Simulation summary

| crystal | symmetry | case | method | remark | result | lab value |
|---|---|---|---|---|---|---|
| cubic MgF2 | Pa-3, cubic | - | DFT (PBEsol) | - | average electron effective mass 0.50 m_e | - |
| MgAl4 | I4/mmm | - | r2SCAN meta-GGA | doubtful | electronic density of states near the Fermi level (within about 0.2 eV) 0.363 states/eV per atom | - |
| rhombohedral SbB5N6 | R32, rhombohedral | - | DFT-LDA | doubtful | electronic density of states near the Fermi level (within about 0.4 eV) 0.351 states/eV per atom | - |
| cubic Sr2HfGeO6 | Fm-3m, cubic | - | r²SCAN+D3(BJ)-ATM | without LO-TO splitting | ω_max(Γ) 858 cm-1 | - |
| rhombohedral ordered Ge2.5Sn0.5N4 | R-3m, rhombohedral | - | HSE06 hybrid DFT | - | calculated minimum vertical band gap 2.639 eV | - |
| trigonal Sn2GeSe6 | P-31m, trigonal | pressure: 3 GPa | PBE+D3(BJ) | - | lowest optical phonon frequency at Γ (imaginary shown as negative) 41.55 cm-1 | - |
| Si7C3 | Imm2 | - | GFN1-xTB (tight binding) | - | average volume per atom 15.4 Å3/atom | - |
| cubic WS2 | Pa-3, cubic | - | vdW-DF-cx | - | bulk modulus B_0 163 GPa | WS2 (P63/mmc): bulk modulus 61 GPa |
| wurtzite GaAs | P63mc | -3% biaxial strain in the (0001) plane | PBEsol+D3 | - | calculated band gap 0.54 eV | unstrained GaAs (phase not stated): band gap 1.42 eV (298 K, direct, intrinsic) |
| Na2S | P63/mmc | at 2 GPa | GW (G₀W₀@PBE) | - | calculated minimum vertical band gap 3.391 eV | - |
| monoclinic PtNi7Si8 | Cm, monoclinic | pressure: 7.5 GPa | SCAN | - | calculated band gap 0.00 eV | - |
| hexagonal close-packed Pd | - | - | PET-OMat-S (machine-learned potential) | without LO-TO splitting | ω_max(Γ) 205 cm-1 | - |
| sarcopside-type Ni3P2O8 | - | +3% axial strain in the [010] direction | DFT (PBEsol) | - | net magnetic moment μ 0.46 μ_B/atom | - |
| tetragonal BiO2 | P42/mnm, tetragonal | - | DFT (PBE) | - | calculated band gap 0.00 eV | BiO2 (C2/c): band gap 2.0 eV (powder) |
| CuAlTe2 | P3m1 | at 4 GPa | DFT (PBEsol) | - | volume strain ε_V -6.074 % | - |
| orthorhombic MoSeTe | Imm2, orthorhombic | Imm2-ordered, unlike-pair fraction 65% | PBE+D2 | - | m_h* (harmonic average over directions) 1.344 m_e | - |
| tetragonal TiMoRu2 | P4/mmm, tetragonal | - | DFT (PBE) | - | average volume per atom 14.8 Å3/atom | - |
| LaOBiS2 | - | atomically thin sheet, biaxial in-plane strain ε = -0.8% | revPBE+D3(BJ) | - | CBM depth below vacuum 4.16 eV | - |
| ordered GeS0.5Se0.5 | - | atomically thin sheet | WC | - | CBM depth below vacuum 3.40 eV | - |
| tetragonal Ag3CuNi2Sn2 | P-4m2, tetragonal | (001) in-plane biaxial strain of +1.6% | BLYP | doubtful: it relaxed to a cell whose proportions differ from the given one's by over 8% | electronic density of states near the Fermi level (within about 0.2 eV) 0.550 states/eV per atom; E_strained − E_unstrained 0.684 meV per atom; mean in-plane stress (negative in compression) 0.425 GPa | - |
| Zr2PbO3 | P-6m2 | - | MACE-MPA-0 (machine-learned potential) | doubtful: it relaxed to a cell whose proportions differ from the given one's by over 8% | average volume per atom 17.2 Å3/atom | - |
| orthorhombic Hf2ZrRuN4 | Pmmm, orthorhombic | (001) in-plane biaxial strain of +0.8% | DFT (PBE) | - | average volume per atom 11.5 Å3/atom | - |
| cubic Au3Si | Fm-3m, cubic | - | DFT-LDA | doubtful: it includes the strain energy of another functional's geometry | enthalpy of formation 0.14 eV/atom | - |
| fcc Au | - | - | DFT (PBE) | - | electronic density of states near the Fermi level (within about 0.2 eV) 0.281 states/eV per atom; ⟨v_F⟩ 13.49 10⁵ m/s; Hill-averaged shear modulus G_H 20.60 GPa; modulus of elasticity (Hill average) 59.02 GPa; C11 162.2 GPa; C12 137.9 GPa | shear modulus 28 GPa (fcc, polycrystal), Young's modulus 78 GPa (isotropic), C11 187 GPa (fcc, single crystal), C12 157 GPa (fcc, single crystal, 298 K) |
| hexagonal Ca3SiTe | P-6m2, hexagonal | - | DFT (PBEsol) | - | bulk modulus B_0 37 GPa | - |
| WZ InP | - | - | r²SCAN+rVV10 | - | C33 139.2 GPa; C44 27.79 GPa; Poisson's ratio (Hill) 0.294; hardness (Vickers, empirical estimate) 5.095 GPa; longitudinal sound velocity v_l (polycrystalline) 4.932 km/s; polycrystalline shear wave velocity 2.665 km/s | InP (F-43m): Poisson's ratio 0.292 (isotropic average of measured elastic constants), microindentation hardness 4.1 GPa, longitudinal speed of sound 5.13 km/s, transverse speed of sound 3.08 km/s |
| Li3Ag | Fm-3m | - | PBE+D3(BJ) | - | electronic density of states near the Fermi level (within about 0.2 eV) 0.369 states/eV per atom; ⟨v_F⟩ 7.457 10⁵ m/s | - |
| MgZnSi2O6 | R3 | - | DFT-LDA | without LO-TO splitting | ω_max(Γ) 790 cm-1 | - |
| monoclinic Sc4PO4Cl | C2/m, monoclinic | - | DFT-LDA | - | average volume per atom 15.4 Å3/atom | - |
| tetragonal Ag2CuAl9 | P4/mmm, tetragonal | (001) in-plane biaxial strain of +0.8% | r2SCAN meta-GGA | - | average volume per atom 16.0 Å3/atom | - |
| trigonal HfSnS4 | P-3m1, trigonal | - | PBE+rVV10L | doubtful: it includes the strain energy of another functional's geometry | enthalpy of formation -1.05 eV/atom | - |
| tetragonal Hf4NbN5 | I4/mmm, tetragonal | - | DFT (PBEsol) | - | average volume per atom 11.2 Å3/atom | - |